Simulation summary

Q: What does DFT-PBEsol give for Ca₄Au₃Pb [P4/mmm]?
A: The volume is 24.2 Å³ per atom.

Task: estimate the r2SCAN+rVV10 result for hexagonal CaP (10-10) with a fcc Pt (110) overlayer (remark: this method failed a lab check: work of separation).
Answer: work of separation 3.56 J/m²

Q: What does DFT (r2SCAN) give for amorphous Y₀.₆Si₀.₄O₁.₇ in contact with 4H-SiC (remark: a learned potential made the glass)?
A: The insulator density is 4.06 g/cm³ and the insulator's optical permittivity is 3.13.

Q: What does r2SCAN+rVV10 give for cubic C (110) with a cubic SrF₂ (110) overlayer, fit 2?
A: The work of separation is 0.328 J/m², the shortest distance across is 2.98 Å and the interface dipole is -0.266 eV.

Q: What does DFT (r2SCAN) give for tetragonal HfO₂?
A: The shear modulus is 64 GPa and the Young's modulus is 173 GPa.
Measurements on HfO2 (P21/c) find a shear modulus of 109.2 GPa (powder, sonic resonance at room temperature). Measurements on HfO2 (phase not stated) find a Young's modulus of 220 GPa.

Task: estimate the DFT (r2SCAN) result for the (100) surface of Hf10NiSnSb4 [I422] (no spin).
Answer: surface energy 1.47 J/m²

Task: estimate the DFT (r2SCAN) result for the (221) face of CsCl-type MgPd [Pm-3m].
Answer: work function 3.96 eV

Q: What does r2SCAN+rVV10 with HSE06 band edges give for Cmc21 Si2N2O(110) on R-3 SbI3(01-12)?
A: The valence offset (film less substrate) is -0.928 eV and the conduction offset (film less substrate) is 3.53 eV.

Q: What does HSE06 + SOC give for the Ga₀.₁₈₇₅In₀.₈₁₂₅As–Al₀.₂₅Ga₀.₇₅As₀.₃₁₂₅Sb₀.₆₈₇₅ heterointerface, pseudomorphic on In₀.₇₅Al₀.₂₅As(001)?
A: The hole barrier from the first layer into the second is -0.367 eV and the theoretical first layer's gap is 0.406 eV.

Task: estimate the r2SCAN+rVV10 with HSE06 band edges result for cubic NaF (100) with a cubic LaSn₃ (100) overlayer (remark: this method failed a lab check: a barrier's change between two metals on one substrate).
Answer: electron barrier 1.90 eV and hole barrier 6.94 eV

Task: estimate the a dielectric-dependent hybrid + SOC result for the Bi₀.₅La₀.₅ScO₃–Na₀.₅K₀.₅SbO₃ heterointerface, pseudomorphic on GdScO₃(001) (remark: this method failed a lab check: barrier for electrons).
Answer: electron barrier from the first layer into the second -3.08 eV

Task: estimate the r2SCAN+rVV10 result for trigonal La₂O₃ (0001) with a M'-GdTaO₄ (010) overlayer.
Answer: work of separation 1.27 J/m², shortest distance across 2.24 Å and interface dipole 0.670 eV

Q: What does hybrid DFT (HSE06) give for CdGeN2 [Pna21]?
A: The theoretical band gap is 2.26 eV.

Q: What does r2SCAN+rVV10 with HSE06 band edges give for orthorhombic Bi₂GeO₅ (100) with a tetragonal NbAs (001) overlayer (remark: this method failed a lab check: a barrier's change between two metals on one substrate)?
A: The electron barrier is 0.958 eV and the hole barrier is 2.57 eV.

Q: What does r2SCAN+rVV10 give for antifluorite K₂Te (110) with a cubic ZnSe (110) overlayer?
A: The work of separation is 0.507 J/m², the shortest distance across is 2.71 Å and the interface dipole is 2.14 eV.

Task: estimate the r2SCAN+rVV10 result for tetragonal SnO₂ (101) with a rhombohedral Bi₄Se₃ (0001) overlayer, fit 2 (remark: this method failed a lab check: work of separation).
Answer: work of separation 0.651 J/m²

Q: What does r2SCAN+rVV10 give for Pm-3m ScRh3(100) on Fm-3m CaO(100) (remark: this method failed a lab check: work of separation)?
A: The work of separation is 1.24 J/m².

Task: estimate the DFT (r2SCAN) result for Pt₂InSn [P-6m2].
Answer: shear modulus 41 GPa and Young's modulus 113 GPa

Task: estimate the r2SCAN+rVV10 result for cubic Cu₃NbS₄ (110) with a cubic ZnSe (110) overlayer.
Answer: shortest distance across 2.31 Å

Q: What does r2SCAN+rVV10 give for orthorhombic As₂O₅ (100) with a tetragonal GeO₂ (100) overlayer?
A: The work of separation is 0.894 J/m², the shortest distance across is 1.67 Å and the interface dipole is 1.21 eV.

Q: What does r2SCAN+rVV10 give for cubic SiGe (110) with a zircon-type HfSiO₄ (101) overlayer?
A: The work of separation is 0.766 J/m², the shortest distance across is 1.77 Å and the interface dipole is -0.689 eV.

Task: estimate the r2SCAN+rVV10 result for SiO₂ (100) [P4₃2₁2] with a hexagonal Li₃P (10-10) overlayer.
Answer: shortest distance across 1.85 Å

Task: estimate the r2SCAN+rVV10 result for the W (110)/ZrN (110) interface.
Answer: work of separation 4.08 J/m², work of adhesion (at most twice the metal's surface energy) 4.08 J/m², contact angle 87.6 degrees and spacing 2.15 Å

Task: estimate the r2SCAN+rVV10 with HSE06 band edges result for the Ir (001)/LiNbO₃ (11−20) interface.
Answer: electron barrier 1.35 eV